When orthorhombic Ba3SiO (Pnma) (temperature: 300) is calculated with Boltzmann equation in PET-MAD, on a structure that the potential relaxed and DFT didn't, the mean lattice thermal conductivity κL at 300 K (BTE, machine learning potential) is 1.29 W m⁻¹ K⁻¹, the highest principal lattice thermal conductivity at 300 K from the Peierls–Boltzmann equation with a machine-learned force field is 1.45 W m⁻¹ K⁻¹, the lattice thermal conductivity along the least conductive direction at 300 K (BTE, machine-learned potential) is 1.20 W m⁻¹ K⁻¹, the max/min LTC anisotropy at 300 K (MLIP-BTE) is 1.21, the average isotopically pure lattice thermal conductivity at 300 K (BTE, machine-learning potential) is 1.29 W m⁻¹ K⁻¹ and the phonon ⟨Γ/ω⟩ at 300 K (MLIP, BTE) is 5.1 %. In the lab, Ba3SiO (Pnma) shows a thermal conductivity of 1 W/(m K) (polycrystal, 87% dense, 300 K, less the electrons' part, laser flash).
We ran r2SCAN on orthorhombic K2AgAs (Cmcm) and found that its minimum vertical gap Eg,dir of the model's initial r²SCAN bands is 1.59 eV.
When cubic Rb2Sn2O3 (Pm-3m) is calculated with r2SCAN+rVV10, the mass per unit volume is 4.77 g/cm³, the formation energy ΔEcp relative to the most competing phases is 14 meV atom⁻¹ and the atomization energy per atom is 4.05 eV per atom.
When monoclinic Cs4PbSF4 (Cm) is calculated with HSE06, the calculated smallest direct band-gap energy Eg,dir is 1.86 eV.
We ran r2SCAN on LiScF4 (I41/a) and found that its r2SCAN electronic dielectric constant is 2.44.
When trigonal Sc2O2S (scandium oxysulfide) (P-3m1) is calculated with r2SCAN, the calculated band gap Eg is 2.4 eV.
We ran r2SCAN on ZrCoC2 (Amm2) and found that its bulk modulus K is 237 GPa.
We ran r2SCAN on orthorhombic BaSn (Cmcm) and found that its magnetization M is 0.0 μB/atom.
We ran the Bethe-Salpeter equation (on r2SCAN's bands, from G0W0's gap) on rhombohedral CsTaB6O12 (R-3) (gap: G0W0) and found that its calculated optical gap (first bright exciton, based on the G₀W₀ band gap) is 5.85 eV.
We ran r2SCAN on LiBiF4 (I41/a) and found that its r2SCAN electronic dielectric constant is 2.78.
When Ca2N (P-3m1) (wavelength: 633, thickness: 200) is calculated with PBEsol, for the best-conducting or the mean polarisation, the lowest plasmon excitation energy (polarization-averaged or polarized along the best-conducting direction) is 1.33 eV and the ħω at interband Im ε = 1 (best-conducting or mean polarization) is 1.70 eV.
When tetragonal Ba4P2O (I4mm) is calculated with r2SCAN+rVV10 (remark: without LO-TO splitting), the highest optical phonon frequency at Γ is 274 cm^-1.
When rhombohedral AgC4N3 (silver tricyanomethanide) (R-3c) is calculated with r2SCAN, the high-frequency dielectric constant ε∞ is 3.66, the lowest Γ-point optical vibrational wavenumber is 62 cm^-1 and the wavenumber of the highest vibrational mode at the Brillouin zone center with TO–LO splitting is 2248 cm^-1.
We ran r2SCAN, for the best-conducting or the mean polarisation on Y3SnC (Pm-3m) and found that its ħω at interband Im ε = 1 (best-conducting or mean polarization) is 0.61 eV.
We ran HSE06 on CsAu3S2 (P-3m1) and found that its calculated smallest direct band-gap energy Eg,dir is 3.04 eV.
We ran a learned potential, at 300 K with vibrations, on a structure that the potential relaxed and DFT didn't on TbNi2Ge2 (P4/nmm) and found that its volume at 300 K from a machine-learned potential including vibrational effects is 15.87 Å³/atom.